DFT-PBEsol predicts that GaMgNi2 (space group P4/mmm) (remark: without LO-TO splitting) has an ω_max(Γ) of 352 cm⁻¹.
DFT-HSE06 predicts that C2N2NbTi3 (space group P4mm) has a density of states within about 0.2 eV of the Fermi energy of 0.290 states/eV per atom.
DFT (LDA) gives 1T-vanadium disulfide (under uniaxial strain of +2.4% in the [11-20] direction, other dimensions fixed) a computed bandgap of 0.00 eV.
r2SCAN+D3(BJ)-ATM gives Rb2TeO4 (space group I-42m) (remark: without LO-TO splitting) an ω_max(Γ) of 797 cm⁻¹.
DFT-r2SCAN gives ordered Ga0.6In0.4As0.8Sb0.2 (space group R3m) (remark: doubtful) a κ_L along the c axis at 300 K of 6.941 W/mK.
DFT-r2SCAN gives SiTiV (space group P4/nmm) (-1% uniaxial strain parallel to [100]) (remark: without LO-TO splitting) an ω_max(Γ) of 412 cm⁻¹.
DFT-r2SCAN predicts that MoTa3Nb2C3 (space group P3m1) has a ρ of 11.60 g/cc, a mean nearest-neighbour distance of 2.173 Å, an a-axis lattice constant of 3.111 Å, a cell length c of 14.69 Å and an average nearest-neighbor distance at the 3-coordinate Mo site of 2.135 Å.
DFT (LDA) predicts that Cu2ZnGeTe4 (space group I-4) (+1% biaxial strain in the (110) plane) has a cell volume per atom of 26.6 Å^3/atom.
DFT-r2SCAN predicts that Ba2LaNbO6 (space group C2/m) (+1% uniaxial strain parallel to [010]) has an E_strain of 0.702 meV per atom and a uniaxial stress (+ tensile, − compressive) of 1.385 GPa.
DFT-r2SCAN gives Br2Fr3H (space group P-3m1) an average high-frequency dielectric constant of 2.684, a directionally averaged long-wavelength refractive index of 1.638 and a Δn (n_e − n_o) of 0.008.
DFT-r2SCAN gives CsPN2 (space group Fd-3m) a computed bandgap of 3.08 eV.
DFT-PBEsol predicts that Al4NiPt2Ru (space group Cmmm) has a wavenumber of the lowest-lying optical phonon at the Brillouin zone centre (negative if imaginary) of 81.54 cm⁻¹.
DFT-r2SCAN gives Mg3SSe2Te3Zn3 (space group Pm) a cell volume per atom of 27.0 Å^3/atom.
rVV10 predicts that Na2ScO6Br (space group R-3) has a formation enthalpy of -1.35 eV atom⁻¹.
DFT-PBEsol gives BiCu2O6Y (space group R3) (remark: without LO-TO splitting) an ω_max(Γ) of 559 cm⁻¹.
rVV10 predicts that Bi3SbS3Te3 (space group Pm) (-2.4% uniaxial strain along [010], other dimensions held) (remark: without LO-TO splitting) has an ω_max(Γ) of 224 cm⁻¹.
DFT-r2SCAN predicts that MoNi5 (space group Cmmm) (at 4 GPa) has an a-axis lattice constant of 3.547 Å, a lattice parameter b of 10.48 Å, a cell length c of 3.558 Å, a ρ of 9.777 g/cc, a mean nearest-neighbour distance of 2.470 Å and a shortest Mo–neighbor distance in the first coordination shell of 2.472 Å.
SOGGA gives Ga4As2BiP (space group I-4) a cell volume per atom of 23.6 Å^3/atom.
vdW-DF2 gives BiO12Y6 (space group R-3) ((11-20) plane strained biaxially by -1.5%) a density of states within about 0.4 eV of the Fermi energy of 0.564 states/eV per atom.
DFT-r2SCAN predicts that S4ScY3 (space group Pm-3m) has a ρ of 4.482 g/cc, a mean nearest-neighbour distance of 2.731 Å, an a-axis lattice constant of 5.462 Å, a mean bond length at the Sc site for 6-fold coordination of 2.731 Å and a mean bond length at the Y site for 6-fold coordination of 2.731 Å.
PET-OMAD-S+D3(BJ) (machine-learned potential) gives In2SSe2 (space group Cc) a bulk elastic modulus of 32 GPa.
DFT-r2SCAN gives Si2Sn (space group I41/amd) ((001) plane strained biaxially by -1.5%) a lattice strain perpendicular to the (001) planes of 1.143 %.
AM05 gives rock-salt zirconium nitride (space group Fm-3m) ((110) plane strained biaxially by +0.8%) a density of states within about 0.2 eV of the Fermi energy of 0.336 states/eV per atom and a ⟨v_F⟩ of 10.03 10⁵ m/s.
DFT-r2SCAN gives Al3Ru2 (space group I4/mmm) a density of states within about 0.2 eV of the Fermi energy of 0.231 states/eV per atom, a direction-averaged ω_p of 4.398 eV, an unscreened plasma energy in the basal plane of 4.938 eV, a Drude plasma energy ħω_p along the c axis of 3.041 eV, a ρ_0λ averaged over transport directions of 17.00 10⁻¹⁶ Ω m² and a (ρλ)_ab of 13.79 10⁻¹⁶ Ω m².
DFT-r2SCAN gives trititanium aluminide (space group I4/mmm) a cell volume per atom of 16.6 Å^3/atom. In experiments on Ti3Al (P63/mmc), the volume is 16.72 Å³/atom (300 K, diffraction).
DFT (LDA) predicts that In2Al2N3As (space group Cmm2) (at 1.5 GPa) has a computed bandgap of 0.00 eV.
N12 predicts that YRh (space group P21/m) has a cell volume per atom of 20.6 Å^3/atom. Experiment gives YRh (Pm-3m) a volume of 19.77 Å³/atom (diffraction).
PBEsol+DMFT gives VW2Zr (space group P4/mmm) (keeping the NbVW2 lattice) a maximum PM-phase persistent d-shell moment of 0.138 μ_B, an instantaneous d-shell moment (maximum over sites) of 1.767 μ_B and an effective mass enhancement of 1.057.
optB88-vdW predicts that C2CuHf4S (space group P-6m2) has a formation enthalpy of -1.00 eV atom⁻¹.
DFT (LDA) predicts that In2MgS2SeTe (space group P1) has a computed bandgap of 1.15 eV.
DFT-PBEsol gives Mo2Ta (space group P4/mmm) a ρ(300 K) of 4.6 uOhm cm.
DFT (LDA) predicts that BPt2 (space group I4/mcm) (keeping the Co2B lattice) has a density of states within about 0.4 eV of the Fermi energy of 0.336 states/eV per atom.